DFT results

According to BLYP, K2MnTe2 (Ibam, #72) has a largest spin moment on one atom of 4.218 μB. At the PBE level, a neutral oxygen vacancy (6-fold site) in KNbO3 (Pm, #6) (30-atom cell) shows a largest spin moment on one atom of 0.016 μB. According to r2SCAN, an indium-on-cadmium substitution in CdPtF6 (R-3, #148) (1 in 4) has a largest spin moment on one atom of 0.177 μB. At the HSE03 level, a sheet of CrPS4 (C2/m) (1 layer) (remark: doubtful: the run may have ended in a false, metastable or unconverged electronic or spin state) shows a largest spin moment on one atom of 3.050 μB. According to revPBE, a (101)-oriented CsMn2P2 surface (I4/mmm, #139) (3.6 Å film) has a largest spin moment on one atom of 3.160 μB. According to r2SCAN, neutral antisite phosphorus on the aluminum sublattice (next to 1 As and 3 P) in GaAl5AsP5 (Pmm2, #25) (24-atom cell) has a largest spin moment on one atom of 0.009 μB. According to PBEsol, a (010)-oriented Li2VMoO4 surface (C2/m, #12) (4.1 Å film) (remark: doubtful) has a largest spin moment on one atom of 0.387 μB. At the r2SCAN level, perovskite SrCrO3 shows a largest spin moment on one atom of 1.660 μB. In experiments on SrCrO3 (tetragonal perovskite, P4/mmm), the ordered moment is 0.8 μB (for Cr, minority tetragonal phase). At the HSEsol level, a (100)-oriented Sr2FeO3Cl surface (P4/nmm, #129) (3.9 Å film) (remark: not the ground state; doubtful: differences from other cells or methods may come from unequal k-meshes, smearings or other settings) shows a largest spin moment on one atom of 3.731 μB. At the r2SCAN+rVV10 level, Fe2TeSO8F2 (C2, #5) shows a largest spin moment on one atom of 3.922 μB. According to rSCAN, neutral antisite titanium on the strontium sublattice in cubic SrTiO3 (Pm-3m, #221) (40-atom cell) has a largest spin moment on one atom of 1.506 μB. According to r2SCAN, a sheet of Cr2IBr5 has a largest spin moment on one atom of 2.826 μB. At the PBE level, VMo3Co4Si4 (P-43m, #215) shows a largest spin moment on one atom of 0.546 μB and an energy of mixing from VCoSi and MoCoSi in the F-43m structure of -1.689 meV/atom. At the PBEsol level, KCrS2 (R-3m) shows a largest spin moment on one atom of 2.741 μB. In the lab, it shows an ordered moment of 3.04 μB (for Cr, by neutron scattering). At the RPBE level, La3FeO6 (R3, #146) shows a largest spin moment on one atom of 4.053 μB. At the PBEsol level, ZrVS4 (Pc, #7) shows a largest spin moment on one atom of 1.098 μB. According to RPBE, a freestanding sheet of FeAsTe3 has a largest spin moment on one atom of 0.764 μB. According to PBE, a freestanding sheet of VBr3 has a largest spin moment on one atom of 1.894 μB. According to SCAN, N substituting for C (site 7 of 8) in SnSi7C8 (R3m) (12.5% N) has a largest spin moment on one atom of 0.214 μB. According to PBE, NaV2O4 (P2/m, #10) has a largest spin moment on one atom of 1.181 μB. At the PBE level, rhombohedral BiFeO3 shows a largest spin moment on one atom of 3.885 μB. In experiments on it, the ordered moment is 3.9 μB (for Fe, give or take 0.2, including the spin that spreads onto neighbouring oxygen, at 5 K, by inelastic neutron scattering, on a single crystal). At the PBEsol level, a neutral nitrogen vacancy (next to 1 Al and 3 Sc) in ordered Sc0.5Al0.5N (P3m1, #156) (36-atom cell) shows a largest spin moment on one atom of 0.122 μB. According to LDA, a selenium-on-sulfur substitution in KFeS2 (C2/c, #15) (1 in 16) has a largest spin moment on one atom of 2.529 μB. According to LDA, a freestanding sheet of CdMnCl4 (P2/m, #10) (2 layers) has a largest spin moment on one atom of 4.301 μB. According to PBE, rhombohedral FeF3 (R-3c, #167) (under +1.5% of biaxial strain in the (0001) plane) has a largest spin moment on one atom of 3.818 μB. In experiments on unstrained FeF3 (rhombohedral, R-3c), the ordered moment is 4.45 μB (for Fe, neutron diffraction). According to PBEsol, a (11-20)-oriented RbGdS2 surface (R-3m, #166) (4.1 Å film) has a largest spin moment on one atom of 6.798 μB. According to HSE06, a (001)-oriented alpha-LiErO2 surface (7.8 Å film) has a largest spin moment on one atom of 2.970 μB. According to WC, a neutral zinc vacancy (next to 4 Te) in ordered ZnS0.2Se0.4Te0.4 (Cm, #8) (30-atom cell) has a largest spin moment on one atom of 0.023 μB. At the PBE level, the (11-20) surface of EuGe2 (P6/mmm) (4.4 Å film) shows a largest spin moment on one atom of 6.552 μB. At the r2SCAN level, Ti2Cl3I2Br (Pm) shows a largest spin moment on one atom of 0.000 μB. At the LDA+U level, HfVO4 (Pmc21) shows a largest spin moment on one atom of 1.051 μB. At the r2SCAN level, a (001)-oriented Ni2Cu3 surface (C2/m, #12) (4.0 Å film) shows a largest spin moment on one atom of 0.809 μB.